DFT results

Q: What does LDA give for orthorhombic InBN₂ (Amm2, #38)?
A: The calculated smallest direct gap is 0.489 eV.

Task: estimate the revPBE result for an atomically thin sheet of HfZrSiGeTe₈ (+2% uniaxial strain along a shortest lattice vector).
Answer: calculated smallest direct gap 0.875 eV

Task: estimate the r2SCAN0 result for orthorhombic Rb₂Au₂Ti₂PN₃ (Fmm2, #42).
Answer: calculated smallest direct gap 2.038 eV

Q: What does HSE06@PBE give for hexagonal tin(IV) oxide (P6₂22, #180)?
A: The calculated smallest direct gap is 3.553 eV.
Experimentally, SnO2 (P42/mnm) has a band gap of 3.5 eV (approximate).

Q: What does LDA give for tetragonal Ga₄AlN₅ (I4̄m2, #119)?
A: The calculated smallest direct gap is 2.235 eV.
As measured, Al0.2Ga0.8N (alloy, P63mc) has an optical gap of 3.88 eV (film, 298 K, n-type, on sapphire, transmission cut-off near 320 nm, optical transmission).

Task: estimate the LDA result for VNbO5 (Pm).
Answer: calculated smallest direct gap 1.349 eV

Q: What does LDA give for trigonal In₂SeS (P3̄m1, #164) (-1.5% biaxial strain in the (0001) plane)?
A: The calculated smallest direct gap is 0.589 eV.

Task: estimate the HSE06@PBE result for tetragonal YSiGeNbS₈ (I4̄m2, #119) (-2% biaxial strain in the (001) plane).
Answer: calculated smallest direct gap 1.953 eV

Task: estimate the LDA result for wurtzite zinc monosulfide.
Answer: calculated smallest direct gap 2.030 eV
Experiment gives it a band gap of 3.91 eV (2H, 2 K, gap at Gamma).

Task: estimate the HSE06@PBE result for 4H-SiC (P63mc) (-2.4% biaxial strain in the (0001) plane).
Answer: calculated smallest direct gap 4.326 eV
When unstrained SiC (3C, F-43m) is measured, the smallest direct gap is 6.0 eV (298 K).

Q: What does HSE06@PBE give for HgIn2Se4 (I-4)?
A: The calculated smallest direct gap is 1.307 eV.
In the lab, it shows a band gap of 1.58 eV (experimental column of Table 2).

Q: What does GW (G0W0 from PBE) give for cubic double perovskite MgSr2TeO6 (Fm-3m)?
A: The calculated smallest direct gap is 5.018 eV.

Task: estimate the r2SCAN+rVV10 result for tetragonal Cd₂SeTe (P4̄m2, #115).
Answer: calculated smallest direct gap 0.930 eV

Q: What does GW (G0W0 from PBE) give for diamond-cubic germanium (at 1.5 GPa)?
A: The calculated smallest direct gap is 1.342 eV.

Q: What does rev-vdW-DF2 give for trigonal Pb₂Cd₂S₃Se (P3m1, #156)?
A: The calculated smallest direct gap is 1.234 eV.

Q: What does revPBE give for orthorhombic Sn₂GeSiO₈ (Cmm2, #35)?
A: The calculated smallest direct gap is 1.577 eV.